At the r²SCAN level, tetragonal BeTe (space group P42/mnm) shows a modulus of elasticity in shear of 26 GPa and an elastic modulus of 68 GPa.
At the r²SCAN level, hexagonal PbCa2O4 (space group P-62m) shows an enthalpy of formation of -2.31 eV atom⁻¹.
According to r2SCAN+U, calcite-type VBO3 (space group R-3c) has a crystallographic density Dx of 4.05 g/cc and a ΔE vs. competing phases of -41 meV atom⁻¹.
At the r²SCAN level, La3PrSn4O14 (space group R-3m) shows a modulus of elasticity in shear of 87 GPa and an elastic modulus of 224 GPa.
At the r²SCAN level, cubic RuTiTe (space group F-43m) shows a modulus of elasticity in shear of 59 GPa and an elastic modulus of 159 GPa.
At the r²SCAN level, trigonal GaZn2Cu3 (space group P3m1) shows an average volume per atom of 12.8 A^3/atom.
According to r2SCAN+U, at 0 K, by one route, orthorhombic MnCaO3 (space group Pnma) has a Ps of 0 μC/cm2.
According to PBEsol with the coupling to phonons, tetragonal Bi4PbPd2 (space group I4/mmm) has a linear specific heat coefficient of 13.81 mJ/(mol K²).
At the r²SCAN level, the (100) surface of monoclinic Ge7Se (space group P2/m) shows a work function φ of 4.73 eV.
According to r2SCAN+rVV10, tetragonal AlCuOTe (space group P4/nmm) has a width of the photon-energy range with indefinite permittivity of 0.15 eV, a chroma C* of 12, a lightness in CIE L*a*b* colour space of 64, an a* value of -3, a CIELAB yellow-blue coordinate b* of -11 and a minimum principal-axis plasma energy ħω_p,min of 1.46 eV.
According to r2SCAN+U, Ni4Ta2O9 (space group P-3c1) has a site magnetic moment (max.) of 1.70 μB, a saturation magnetization of 0.00 T and an energy change from FM to the most stable non-FM ordering of -7 meV per magnetic atom.
Measurements on Rh2Si (α-Co2Si type, Pnma) find a density of 9.9 g/cm³. At the r²SCAN level, hexagonal Rh2Si (space group P-62m) shows a crystallographic density Dx of 9.62 g/cc, a ΔE vs. competing phases of 71 meV atom⁻¹, a cohesive energy per atom of 5.84 eV atom⁻¹ and a DOS at the Fermi level of 0.72 per eV per atom.
At the HSE06 level, orthorhombic Be2GeO4 (space group Pnma) shows a calculated energy gap of 6.14 eV.
According to r2SCAN+U, monoclinic Mn4Pb7O15 (space group Pc) has a crystallographic density Dx of 8.57 g/cc and a ΔE vs. competing phases of 87 meV atom⁻¹.
At the r2SCAN+rVV10 level, trigonal Bi3TlPt2 (space group P-3m1) shows a K0 of 54 GPa.
At the r²SCAN level, the (100) surface of orthorhombic Sc2PbS4 (space group Pnma) shows a surface energy per unit area of 0.41 J m-2.
According to r²SCAN, MgFe2As2 (space group P2/c) has a crystallographic density Dx of 5.34 g/cc, a ΔE vs. competing phases of 78 meV atom⁻¹, a cohesive energy per atom of 3.60 eV atom⁻¹ and a DOS at the Fermi level of 0.29 per eV per atom.
According to r2SCAN+U, the (001) surface of orthorhombic NiWO9P2 (space group Pnma) has a surface energy per unit area of 0.53 J m-2.
Measurements on BaTeO3 (P21/m) find a highest zone-centre phonon of 750 cm⁻¹ (infrared absorption). According to r²SCAN, rhombohedral BaTeO3 (space group R3m) (remark: without LO-TO splitting) has a highest-frequency Γ mode without LO–TO splitting of 643 cm-1.
According to r²SCAN, half-Heusler RuZrTe has a magnetic moment per atom of 0.00 μB per atom.
At the r2SCAN+rVV10 level, the (100) surface of Rb2BrCl5 (space group Pmn21) shows a valence band maximum below the vacuum level of 6.66 eV.
According to r²SCAN, trigonal RuTe2 (space group P-31m) (temperature: 300) has a lattice thermal conductivity κL in the c direction at 300 K from the phonon BTE with the r2SCAN functional of 10.47 W/(m·K) and a r2SCAN isotope effect P = (κ_pure − κ_nat)/κ_nat on the lattice thermal conductivity at 300 K of 7.3 %.
At the HSE06 level, rock-salt PbSe shows an assured HSE06 hole DOS effective mass of 0.16 m_e.
At the rev-vdW-DF2 level, hexagonal BiRh (space group P6/mmm) shows an enthalpy of formation of 0.03 eV atom⁻¹.
At the r²SCAN level, NbOF3 (space group Cc) shows an enthalpy of formation of -3.22 eV atom⁻¹.
At the r2SCAN+rVV10 level, Li2CeP2 (space group P-3m1) shows a modulus of elasticity in shear of 38 GPa and an elastic modulus of 93 GPa.
According to r2SCAN+rVV10, orthorhombic CaBa2Sb2 (space group Pnma) has a K0 of 27 GPa.
According to Boltzmann equation in the hybrid HSE06, orthorhombic AlKO2 (space group Pna21) (temperature: 300) has a mean phonon thermal conductivity at 300 K from Boltzmann transport with the HSE06 hybrid functional of 2.55 W/(m·K), a lattice thermal conductivity along the least conductive direction at 300 K (BTE, HSE06) of 2.34 W/(m·K), a κL anisotropy (max/min) at 300 K from the HSE06 phonon BTE of 1.16, an average phonon linewidth-to-frequency ratio at 300 K from the Boltzmann transport equation with HSE06 of 5.04 % and an off-diagonal fraction κOD/κL at 300 K from phonon Boltzmann transport at the HSE06 level of 28.69 %.
According to r2SCAN+rVV10, LaInSb2 (space group P21/m) has an enthalpy of formation of -0.84 eV atom⁻¹.
According to r²SCAN, tetragonal Zn4K10Ge4Se3S14 (space group I-4m2) (temperature: 300) has a lattice thermal conductivity κL in the c direction at 300 K from the phonon BTE with the r2SCAN functional of 0.39 W/(m·K).
According to r2SCAN+U, monoclinic V2P2O7 (space group C2/m) has an average volume per atom of 11.2 A^3/atom.
According to r²SCAN, the (116) surface of tetragonal BePt6RhTiSi (space group I4mm) has a surface energy per unit area of 2.04 J m-2.